Crystal & Symmetry & Case & observed & Functional & Remark & Result \\
\hline
SnZn$_2$GeO$_6$ & R3, #146 & uniaxial ε_[0001] = +2%, ε$_⊥$ = 0 & - & LDA & - & electron band mass 0.22 m₀ \\
OsSr$_2$GeO$_6$ & Fm$\bar{3}$m, #225 & - & - & MACE-MPA-0 (machine-learned potential) & - & atomic volume 12 Å^3/atom \\
Zr4VCr2N7 & C2/m & on the lattice of Nb4VCr2N7 & - & GGA-PBEsol & - & average nearest-neighbour interatomic distance 2.075 Å; ⟨d$_{NN}$⟩ (Zr site, 6-fold coordination) 2.158 Å \\
Ag & - & - & volume 17.06 Å³/atom (diffraction) & PBE+D3(BJ) & - & atomic volume 17 Å^3/atom \\
Cd$_3$SeTe$_2$ & I$\bar{4}$m2, #119 & - & - & r²SCAN & - & atomic volume 33 Å^3/atom \\
Au$_2$PbPBi & Amm2, #38 & - & - & LDA & doubtful: it includes the strain energy of another functional's geometry & formation energy per atom 0.2 eV/atom \\
Zr$_2$CaSrO$_6$ & P4/mmm, #123 & - & - & rigid-ion Morse (force field) & - & min. optical phonon freq. at Γ (imag. as negative) -84.70 cm^-1 \\
ordered In$_{0.5}$Al$_{0.5}$N & P3m1, #156 & -0.75% (0001) biaxial strain & - & LDA & doubtful & static relative permittivity 10 \\
SnSi7C8 & R3m & - & - & PET-OMAD-S (machine-learned potential) & - & atomic volume 11 Å^3/atom \\
ordered Hf$_{0.75}$Zr$_{0.25}$ & Pmm2, #25 & +1.2% (010) biaxial strain & - & PET-OMat-S (machine-learned potential) & - & energy difference ΔE with respect to the unstrained lattice 3.893 meV/atom; average of the two in-plane principal stresses (tension taken as positive) 2.276 GPa \\
GaAl$_2$InO$_6$ & R3, #146 & +2% (0001) biaxial strain & - & PET-OMAD-S+D3(BJ) (machine-learned potential) & - & energy difference ΔE with respect to the unstrained lattice 10.84 meV/atom; average of the two in-plane principal stresses (tension taken as positive) 8.923 GPa \\
KYPt2Bi2 & Pmm2 & - & - & PET-MAD-S 1.6 (machine-learned potential) & - & min. optical phonon freq. at Γ (imag. as negative) -27.76 cm^-1 \\
Bi$_3$AgNa$_2$S$_6$ & C2/m, #12 & biaxially strained by +1% in the (001) plane, cell otherwise fixed & - & LDA & - & electron band mass 0.21 m₀ \\
Nb$_2$TaHfN$_4$ & P2/m, #10 & - & - & PET-OMat-S (machine-learned potential) & - & modulus of rigidity (Hill average) 86.42 GPa; isotropic Young's modulus in the Voigt–Reuss–Hill (VRH) scheme 235.6 GPa; isotropic Poisson ratio (VRH) 0.363; isotropic aggregate V$_P$ 6.000 km s⁻¹; v$_t$ (polycrystal) 2.780 km s⁻¹; Debye temperature from elastic constants 417.1 K \\
V$_3$Bi$_3$N$_8$ & Pm, #6 & -1.2% uniaxial deformation along [100] & - & GGA-PBE & - & longest Bi bond length in the first coordination shell 2.310 Å; mean lateral strain ε$_{lat}$ 0.153 % \\
Cr2AlB2 & Cmmm & - & - & GGA-PBE & - & intraband plasma frequency ω$_p$ (isotropic average) 3.475 eV; orientationally averaged ρλ figure of merit 12.72 10⁻¹⁶ Ω m² \\
W & - & - & C44 160.8 GPa (295 K, ultrasonic interferometry), Poisson's ratio 0.28 (bcc), longitudinal speed of sound 5180 m/s, or 5.18 km/s (298 K, annealed), transverse speed of sound 2963 m/s, or 2.963 km/s (isotropic, derived from tabulated elastic moduli), Debye temperature 310 K (3-layer polytype, calorimetric, fitted where Cm = half of 3R) & r²SCAN & - & C$_{44}$ 147.6 GPa; isotropic Poisson ratio (VRH) 0.292; isotropic aggregate V$_P$ 5.296 km s⁻¹; v$_t$ (polycrystal) 2.868 km s⁻¹; Debye temperature from elastic constants 380.4 K \\
FeInNP & Pmm2, #25 & -1.5% (001) biaxial strain & - & r²SCAN & - & DOS within ~0.2 eV of E$_F$ 0.410 states/eV per atom \\
ordered Cd$_{0.4}$Zn$_{0.6}$O & R3m, #160 & - & - & SevenNet-l3i5 (machine-learned potential) & - & formation energy per atom -1.2 eV/atom \\
CdSnSeTe & R3m & - & - & WC & - & formation energy per atom -0.4 eV/atom \\
NiCa$_2$Si$_2$O$_7$ & P$\bar{4}$2$_1$m, #113 & - & - & PBE+U & - & formation energy per atom -2.9 eV/atom \\
Nb$_3$C$_2$ & P6$_3$/mmc, #194 & in the Zr$_3$C$_2$ lattice & - & r²SCAN & - & average nearest-neighbour interatomic distance 2.230 Å; mean first-shell distance at the Nb site 2.288 Å \\
Sn$_2$Ag$_3$Co$_3$ & Pmm2, #25 & - & - & PET-OMat-S (machine-learned potential) & - & min. optical phonon freq. at Γ (imag. as negative) 34.50 cm^-1 \\
ordered Cd$_{0.5}$Zn$_{0.5}$O & P3m1, #156 & +0.75% uniaxial deformation along [0001] & - & GGA-PBEsol & - & energy difference ΔE with respect to the unstrained lattice 0.255 meV/atom; uniaxial stress σ (positive in tension) 0.858 GPa \\
Mo$_2$W & C2/m, #12 & +1% (001) biaxial strain & - & EAM (force field) & - & energy difference ΔE with respect to the unstrained lattice 4.744 meV/atom; average of the two in-plane principal stresses (tension taken as positive) 4.730 GPa \\
NiLaBN & P4/nmm, #129 & - & volume 13.29 Å³/atom (diffraction) & GGA-PBE & - & atomic volume 13 Å^3/atom \\
GaIn$_3$N$_2$As$_2$ & P$\bar{4}$m2, #115 & +1% (100) biaxial strain & - & GGA-PBEsol & - & atomic volume 20 Å^3/atom \\
ordered W$_{0.75}$Mo$_{0.25}$Si$_2$ & P2/m, #10 & - & - & r²SCAN & - & lattice parameter along the a axis 4.516 Å; b 4.543 Å; unit-cell edge length c 7.850 Å; ρ 8.993 g/cm3; average nearest-neighbour interatomic distance 2.587 Å; conventional unit cell angle β 90.37 deg \\
ordered Hf$_{0.5}$Zr$_{0.5}$O$_2$ & P$\bar{4}$m2, #115 & -1.5% (001) biaxial strain & - & GW (G0W0 from LDA) & - & calculated minimum direct energy gap 6.280 eV \\
ordered Ga$_{0.625}$Al$_{0.375}$Se & P3m1, #156 & - & - & HSE06@PBE & - & calculated minimum direct energy gap 1.949 eV \\
H2CdO2 & P-3m1 & -0.8% biaxial strain in the (0001) plane & - & PBE+D3(BJ) & - & static relative permittivity 8 \\
CuPt-ordered Ga$_{0.5}$Al$_{0.5}$As & - & - & - & PBE+D3(BJ) & - & atomic volume 23 Å^3/atom \\